Simulation summary

PBEsol run on β-lithium nitride finished: static permittivity = 13; vs measured: Li3N (P6/mmm): static permittivity 6 (along c, infrared reflectivity)
PBEsol run on ordered Mg0.5Zn0.5O [Pmmn], under biaxial strain of +1% in the (010) plane finished: static permittivity = 17
PBEsol run on wurtzite aluminum antimonide, under biaxial strain of -4.5% in the (0001) plane (remark: doubtful) finished: static permittivity = 13; vs measured: unstrained AlSb (zincblende, F-43m): static permittivity 11
PBEsol run on Ga2NbSbO8 [Cm], lattice parameters set to Al2NbSbO8 values finished: static permittivity = 15
PBE run on Be3MgS2Te2 [R3m] finished: static permittivity = 9
PBE run on tetragonal barium peroxide, under +1.8% shear between [001] and [100] finished: static permittivity = 19; vs measured: unstrained BaO2 (I4/mmm): static permittivity 10.7 (298 K, at 2 MHz)
PBE run on wurtzite AlN [P63mc] finished: static permittivity = 9; vs measured: static permittivity 9
PBEsol run on zinc-blende germanium carbide [F-43m], under biaxial strain of -0.75% in the (110) plane finished: static permittivity = 11
PBE run on LiO [P-62m] finished: static permittivity = 10
PBE run on CsO3Cl [R3m], under biaxial strain of -1.5% in the (11-20) plane finished: static permittivity = 6
PBEsol run on Na2PtH6 [Fm-3m], under biaxial strain of +3% in the (001) plane finished: static permittivity = 8
r2SCAN run on cubic cesium hexafluoroaluminate [Fm-3m], -1% uniaxial deformation along [110] finished: static permittivity = 9